First-principles data

formula; symmetry; system; method; remark; result; observed
Ge2MoSi2W; Cm, No. 8; -; PBE; -; "DOS within ~0.2 eV of E_F 0.156 states/eV per atom; isotropic shear modulus μ (Hill approximation) 158.1 GPa; Young's modulus E in the Hill approximation 370.1 GPa"; -
CoCu2Ni; I-4m2, No. 119; (100) surface plane, 3.5 Å film; PBEsol; -; "DOS within ~0.2 eV of E_F 1.091 states/eV per atom; spin polarization around the Fermi energy -62.09 %; largest local spin magnetic moment μ_spin 1.673 μ_B"; -
Fe2GeSi; P2_1, No. 4; (100) surface plane, 4.6 Å film; r2SCAN; -; "DOS within ~0.2 eV of E_F 0.600 states/eV per atom; spin polarization around the Fermi energy -31.18 %; largest local spin magnetic moment μ_spin 2.536 μ_B"; -
C1b MnPtSb; -; (110) surface plane, 4.3 Å film; PBEsol; -; "DOS within ~0.2 eV of E_F 0.705 states/eV per atom; spin polarization around the Fermi energy 50.15 %; largest local spin magnetic moment μ_spin 3.921 μ_B"; -
AuAgZn2; Fm-3m; (110) surface, 4.4 Å film; WC; -; DOS within ~0.2 eV of E_F 0.530 states/eV per atom; -
MoB4; Immm; (110) surface, 10.2 Å film; PBE; -; DOS within ~0.2 eV of E_F 0.246 states/eV per atom; -
bcc Fe; -; -; LDA; -; "DOS within ~0.2 eV of E_F 1.041 states/eV per atom; Fermi-surface average of v_F 3.884 10⁵ m/s; spin polarization around the Fermi energy 43.09 %; largest local spin magnetic moment μ_spin 2.102 μ_B"; ordered moment 2.2 μB (for Fe, by neutron scattering)
CuInO2; R3m, No. 160; (11-20) surface plane, 5.1 Å film; PBEsol; -; DOS within ~0.2 eV of E_F 0.472 states/eV per atom; -
Mo2NbTi; Imm2, No. 44; (010) surface plane, 4.4 Å film; r2SCAN+rVV10; -; DOS within ~0.2 eV of E_F 1.222 states/eV per atom; -
Ge2Sn; P-3m1; -; LDA; -; DOS within ~0.2 eV of E_F 0.109 states/eV per atom; -
Mo2Nb; P-3m1, No. 164; (10-10) surface plane, 11.6 Å film; WC; -; DOS within ~0.2 eV of E_F 0.775 states/eV per atom; -
SnGe5; Imm2; -; r2SCAN; -; DOS within ~0.2 eV of E_F 0.009 states/eV per atom; -
Co2Cu; P2/m, No. 10; (001) surface plane, 6.1 Å film; PBE; -; "DOS within ~0.2 eV of E_F 0.962 states/eV per atom; spin polarization around the Fermi energy -68.65 %; largest local spin magnetic moment μ_spin 1.715 μ_B"; -
Ta2N; I41/amd; (110) surface, 7.7 Å film; optB86b-vdW; -; DOS within ~0.2 eV of E_F 0.746 states/eV per atom; -
As2BaCr2; I4/mmm, No. 139; (101) surface plane, 7.8 Å film; PBE; not the ground state; "DOS within ~0.2 eV of E_F 0.623 states/eV per atom; spin polarization around the Fermi energy -19.61 %; largest local spin magnetic moment μ_spin 3.335 μ_B"; -
Al2Cu; -; (101) film, about 10 Å thick, with Ir for the outermost Cu; r2SCAN; doubtful; DOS within ~0.2 eV of E_F 0.328 states/eV per atom; -
InP; -; (110) surface slab, about 10 Å thick; WC; -; DOS within ~0.2 eV of E_F 0.520 states/eV per atom; -
HfTiMo2Si4; C2/m; (100) surface, 12.5 Å film; PBEsol; -; DOS within ~0.2 eV of E_F 0.429 states/eV per atom; -
BaSn5; P6/mmm; (11-20) surface, 10.7 Å film; PBEsol; doubtful; DOS within ~0.2 eV of E_F 0.426 states/eV per atom; -
CaBe2Ge2; P4/nmm; (100) surface, 4.0 Å film; LDA; doubtful: the k-mesh, or the interpolation on it, may be too coarse; DOS within ~0.2 eV of E_F 0.394 states/eV per atom; -
Ti2RuAl; P4/mmm; (110) surface, 6.6 Å film; PBEsol; -; DOS within ~0.2 eV of E_F 0.904 states/eV per atom; -
AgNi; P-6m2, No. 187; (11-20) surface plane, 4.0 Å film; r2SCAN; doubtful; "DOS within ~0.2 eV of E_F 0.827 states/eV per atom; largest local spin magnetic moment μ_spin 0.842 μ_B"; -
Al2IrRh; P4/mmm, No. 123; (110) surface plane, 6.3 Å film; r2SCAN; -; DOS within ~0.2 eV of E_F 0.447 states/eV per atom; -
Ni2S2Tl; I4/mmm, No. 139; (101) surface plane, 10.7 Å film; LDA; -; DOS within ~0.2 eV of E_F 0.859 states/eV per atom; -
MoReS4; Pmma; sheet, 1 layer; PBE; -; DOS within ~0.2 eV of E_F 0.510 states/eV per atom; -
osbornite (NTi); -; (001) surface plane, 8.4 Å film; RPBE; -; DOS within ~0.2 eV of E_F 0.554 states/eV per atom; -
MgZn2-type Al2Hf; -; (10-10) surface plane, 13.6 Å film; r2SCAN+D3(BJ); -; DOS within ~0.2 eV of E_F 0.375 states/eV per atom; -
AuBiTe4; P2/m, No. 10; (100) surface plane, 11.7 Å film; PBE; -; DOS within ~0.2 eV of E_F 0.477 states/eV per atom; -
CrNbS2Se2; P2/m, No. 10; two-dimensional crystal, 1 layer; rev-vdW-DF2; -; "DOS within ~0.2 eV of E_F 0.452 states/eV per atom; spin polarization around the Fermi energy 17.93 %; largest local spin magnetic moment μ_spin 2.390 μ_B"; -
bcc Ta; -; (110) surface plane, 11.6 Å film; PBE; -; DOS within ~0.2 eV of E_F 1.359 states/eV per atom; -
MoSi4W; -; (100) surface slab, about 8 Å thick ({001} on the underlying tetragonal axes), with As for the outermost Si; PBE; -; DOS within ~0.2 eV of E_F 0.738 states/eV per atom; -
Cu; -; (001) surface slab, about 11 Å thick, with Pd for the outermost Cu; PBE; -; DOS within ~0.2 eV of E_F 0.520 states/eV per atom; -